DFT results

Q: What does LDA give for Ag3Cr3Se2STe3 (space group Cm)?
A: The mean atomic volume is 20.9 A^3/atom.

Task: estimate the MACE-MPA-0 (machine-learned potential) result for Ni (nickel) (space group I4/mmm).
Answer: mean atomic volume 10.9 A^3/atom
In experiments on Ni (Fm-3m), the volume is 10.94 Å³/atom (293 K, diffraction).

Task: estimate the revTPSS result for NbBiNa₂O₆ (space group Fm3̄m).
Answer: mean atomic volume 13.6 A^3/atom

Task: estimate the PBEsol result for Li₃Bi (lithium bismuthide) (space group P6₃/mmc).
Answer: mean atomic volume 20.8 A^3/atom